Computed values

| Compound | Symmetry | Case | Functional | Remark | Result | observed |
|---|---|---|---|---|---|---|
| GaAlNAs | P3m1 | - | PBE | - | DOS near EF (about ±0.2 eV) 0.102 states/eV per atom | - |
| tungsten iron nickel boride (W4FeNiB4) | C2/m, no. 12 | +3% biaxial strain in (100), no Poisson relaxation | PBE | - | DOS near EF (about ±0.2 eV) 0.417 states/eV per atom | - |
| lanthanum scandium germanide (LaScGe) | I4/mmm, no. 139 | at the lattice parameters of LaScSb | PBEsol | doubtful: the average over energy may be far from the value at the Fermi level itself, and can even change the other way | DOS near EF (about ±0.2 eV) 1.416 states/eV per atom | - |
| yttrium aluminum germanide (YAl2Ge2) | P-3m1, no. 164 | - | LAK | - | DOS near EF (about ±0.2 eV) 0.299 states/eV per atom | - |
| Fe-Pt-Pd compound Fe2Pt3Pd3 | P-4m2, no. 115 | - | r2SCAN | - | DOS near EF (about ±0.2 eV) 0.666 states/eV per atom; spin polarisation in the vicinity of the Fermi level -42.25 %; highest spin magnetic moment among all atomic sites 3.537 Bohr magnetons | - |
| Au-Ag-Pd-Sn compound AuAgPdSn | P3m1, no. 156 | - | PBE | - | DOS near EF (about ±0.2 eV) 0.429 states/eV per atom; ⟨vF⟩ 7.747 10⁵ m/s | - |
| lanthanum cobalt gold silicide (La2Co3AuSi4) | P-4m2, no. 115 | - | LDA | doubtful | DOS near EF (about ±0.2 eV) 0.802 states/eV per atom; highest spin magnetic moment among all atomic sites 0.914 Bohr magnetons | - |
| Mo-Pt-Ag compound Mo2PtAg | Pmm2, no. 25 | uniaxial strain ε = -3.6% along [010] | LDA | - | DOS near EF (about ±0.2 eV) 0.549 states/eV per atom; energy difference ΔE with respect to the unstrained lattice 27.00 meV per atom; uniaxial normal stress (compression negative) -16.01 GPa | - |
| aluminum ruthenium iron oxide (Al2RuFeO6) | R3, no. 146 | +1.5% (0001) biaxial strain | PBEsol | doubtful | DOS near EF (about ±0.2 eV) 0.767 states/eV per atom; spin polarisation in the vicinity of the Fermi level -4.88 %; highest spin magnetic moment among all atomic sites 3.501 Bohr magnetons; energy difference ΔE with respect to the unstrained lattice 4.802 meV per atom; average in-plane stress (σxx + σyy)/2 (tensile > 0) 5.769 GPa | - |
| Cu-In compound CuIn | P4/mmm, no. 123 | initial structure: P4/mmm | PBE+D2 | - | DOS near EF (about ±0.2 eV) 0.342 states/eV per atom; ⟨vF⟩ 11.04 10⁵ m/s | - |
| Ru-Cu compound Ru5Cu3 | Im-3m, no. 229 | pressurized to 4 GPa | PBEsol | - | DOS near EF (about ±0.2 eV) 1.480 states/eV per atom; spin polarisation in the vicinity of the Fermi level 48.20 %; highest spin magnetic moment among all atomic sites 1.142 Bohr magnetons | - |
| L12 MnZn3 | Pm-3m | - | PBE | not the ground state | DOS near EF (about ±0.2 eV) 0.584 states/eV per atom; ⟨vF⟩ 4.879 10⁵ m/s; spin polarisation in the vicinity of the Fermi level -30.04 %; isotropic shear modulus μ (Hill approximation) 46.76 GPa; isotropic Young's modulus in the Voigt–Reuss–Hill (VRH) scheme 118.3 GPa; stiffness matrix element C11 120.0 GPa | - |
| ordered Ge0.25Si0.75C | R3m, no. 160 | - | LDA | - | DOS near EF (about ±0.2 eV) 0.096 states/eV per atom | - |
| ordered W0.5Mo0.5N | Pmm2, no. 25 | - | LDA | - | DOS near EF (about ±0.2 eV) 0.515 states/eV per atom | - |
| Ni3ZnN | Pm-3m | - | BLYP | - | DOS near EF (about ±0.2 eV) 0.711 states/eV per atom | - |
| V2AlC MAX phase | P63/mmc, no. 194 | +2% biaxial strain in (0001), no Poisson relaxation | r2SCAN | - | DOS near EF (about ±0.2 eV) 0.578 states/eV per atom; energy difference ΔE with respect to the unstrained lattice 11.68 meV per atom; average in-plane stress (σxx + σyy)/2 (tensile > 0) 7.868 GPa | - |
| niobium molybdenum sulfide (NbMoS4) | P-6m2, no. 187 | - | PBE | - | DOS near EF (about ±0.2 eV) 0.433 states/eV per atom | - |
| SrNbSbS6 | P312 | +1.5% uniaxial strain along [0001] | LDA | doubtful | DOS near EF (about ±0.2 eV) 0.088 states/eV per atom | - |
| cadmium bismuth telluride (Cd2Bi2Te5) | P-3m1, no. 164 | uniaxial strain ε = -0.75% along [1-100] | LDA | doubtful | DOS near EF (about ±0.2 eV) 0.076 states/eV per atom | - |
| FeCo2Si | Fm-3m | -1% biaxial strain in the (001) plane | PW91 | - | DOS near EF (about ±0.2 eV) 0.990 states/eV per atom; ⟨vF⟩ 2.430 10⁵ m/s; spin polarisation in the vicinity of the Fermi level -60.69 %; highest spin magnetic moment among all atomic sites 2.637 Bohr magnetons | unstrained FeCo2Si (L2_1 full Heusler, Fm-3m): ordered moment 2.6 μB (for Fe, 300 K, XMCD at L2) |
| AgCu5Al2 | R-3m | - | PBE+SOC | - | DOS near EF (about ±0.2 eV) 0.270 states/eV per atom | - |
| Zr3Mo2N5 | R-3m | at 4 GPa | PBEsol | - | DOS near EF (about ±0.2 eV) 0.482 states/eV per atom | - |
| NbWSe4 | - | sheet | PBE+SOC | - | DOS near EF (about ±0.2 eV) 0.578 states/eV per atom | - |
| HfZrCN | P4/mmm, no. 123 | - | AM05 | - | DOS near EF (about ±0.2 eV) 0.230 states/eV per atom; ⟨vF⟩ 8.620 10⁵ m/s | - |
| TiN | P63/mmc | - | revTPSS | - | DOS near EF (about ±0.2 eV) 0.350 states/eV per atom | - |
| NbW2Si6 | C222 | +1% uniaxial strain along [100] | r2SCAN | - | DOS near EF (about ±0.2 eV) 0.230 states/eV per atom; energy difference ΔE with respect to the unstrained lattice 1.646 meV per atom; uniaxial normal stress (compression negative) 3.733 GPa | - |
| Ta5AlSiC3 | R3m | - | PBEsol | - | DOS near EF (about ±0.2 eV) 0.344 states/eV per atom | - |
| MoPI | P-6m2, no. 187 | - | rev-vdW-DF2 | - | DOS near EF (about ±0.2 eV) 0.802 states/eV per atom; spin polarisation in the vicinity of the Fermi level 51.94 %; highest spin magnetic moment among all atomic sites 1.521 Bohr magnetons | - |
| HfRuCrN3 | I4mm | - | PBEsol | - | DOS near EF (about ±0.2 eV) 0.439 states/eV per atom; spin polarisation in the vicinity of the Fermi level 58.63 %; highest spin magnetic moment among all atomic sites 2.565 Bohr magnetons | - |
| barium iron molybdenum selenide (Ba2FeMoSe6) | I4/m, no. 87 | pressurized to 4.5 GPa | PBEsol | doubtful | DOS near EF (about ±0.2 eV) 0.509 states/eV per atom; spin polarisation in the vicinity of the Fermi level -67.14 %; highest spin magnetic moment among all atomic sites 2.406 Bohr magnetons | - |
| VWN2 | P3m1 | - | rSCAN | - | DOS near EF (about ±0.2 eV) 0.568 states/eV per atom; ⟨vF⟩ 2.506 10⁵ m/s; spin polarisation in the vicinity of the Fermi level 59.21 %; highest spin magnetic moment among all atomic sites 0.828 Bohr magnetons | - |
| 1T-TiSe2 | P-3m1 | +3% biaxial strain in the (0001) plane | r2SCAN | - | DOS near EF (about ±0.2 eV) 0.198 states/eV per atom; ⟨vF⟩ 3.224 10⁵ m/s | - |